Simulation summary

CsGeTaS5 [P-1]
functional: r²SCAN+rVV10
formation energy: -1.03 eV/atom

Zn3InAlO6 [R3m]
functional: r2SCAN
formation energy: -2.05 eV/atom

Ce2Zr2O7 [Fd-3m]
functional: r²SCAN+U
formation energy: -3.89 eV/atom

Cu2CdSnTe3Se [#8]
functional: r²SCAN+rVV10
formation energy: -0.28 eV/atom

BaSrAg2P2 [#164]
functional: r²SCAN+rVV10
formation energy: -0.89 eV/atom

orthorhombic PtSi
functional: r2SCAN
formation energy: -0.69 eV/atom
experimental value: formation enthalpy -120 kJ/mol (298.15 K)

SbB3O6 [C2]
functional: r2SCAN
formation energy: -2.29 eV/atom

HfTiF6 [#166]
functional: r²SCAN+U
formation energy: -3.79 eV/atom

SrBiSe2F [#129]
functional: r²SCAN+rVV10
formation energy: -1.98 eV/atom

Hg(HF)2(AsF6)2 [#2]
functional: r²SCAN+rVV10
formation energy: -2.08 eV/atom

B2 NiAl [Pm-3m]
functional: r2SCAN
formation energy: -0.68 eV/atom
experimental value: formation enthalpy -118.5 kJ/mol (β)

Ba3CrSn2O9 [#12]
functional: r²SCAN+U
formation energy: -2.53 eV/atom

β-Li3PO4 [#31]
functional: r2SCAN
formation energy: -2.59 eV/atom
experimental value: formation enthalpy -2096 kJ/mol, or -2.715 eV/atom (powder, 298.15 K, evaluated thermochemical data)

pyrochlore Ho2Sn2O7
functional: r2SCAN
formation energy: -2.87 eV/atom

Na3Li3Fe2F12 [Ia-3d]
functional: r²SCAN+U
formation energy: -2.95 eV/atom

WSe2 [P-6m2]
functional: r²SCAN+rVV10
formation energy: -0.60 eV/atom
experimental value: WSe2 (P63/mmc): formation enthalpy -185.3 kJ/mol (298 K)

Tl2HgSiSe4 [#121]
functional: r²SCAN+rVV10
formation energy: -0.47 eV/atom

Rb2AgAsS4 [#2]
functional: r²SCAN+rVV10
formation energy: -0.77 eV/atom

Gd3InO6 [#148]
functional: r2SCAN
formation energy: -3.25 eV/atom

Sr2MgP2 [Cmc21]
functional: r²SCAN+rVV10
formation energy: -1.24 eV/atom

K2SnSe3 [#2]
functional: r²SCAN+rVV10
formation energy: -1.04 eV/atom

ScZr9O20 [#1]
functional: r2SCAN
formation energy: -3.62 eV/atom

huntite-type DyAl3(BO3)4
functional: r2SCAN
formation energy: -3.09 eV/atom

KTb2CuS4 [#63]
functional: r2SCAN
formation energy: -1.93 eV/atom

AgGeTaO5 [C2/c]
functional: r2SCAN
formation energy: -2.07 eV/atom

KCaBe2(BO3)2F [#163]
functional: r2SCAN
formation energy: -2.97 eV/atom

SrLa2S2F4 [#139]
functional: r2SCAN
formation energy: -3.72 eV/atom

NbVO4 [#14]
functional: r²SCAN+U
formation energy: -2.81 eV/atom

Ba4Sn3O10 [#139]
functional: r2SCAN
formation energy: -2.53 eV/atom

Sc3Sb2Te [#194]
functional: r²SCAN+rVV10
formation energy: -1.24 eV/atom

Cu3AsSeS3 [Cm]
functional: r2SCAN
formation energy: -0.26 eV/atom

ThCuPO [P4/nmm]
functional: r2SCAN
formation energy: -2.18 eV/atom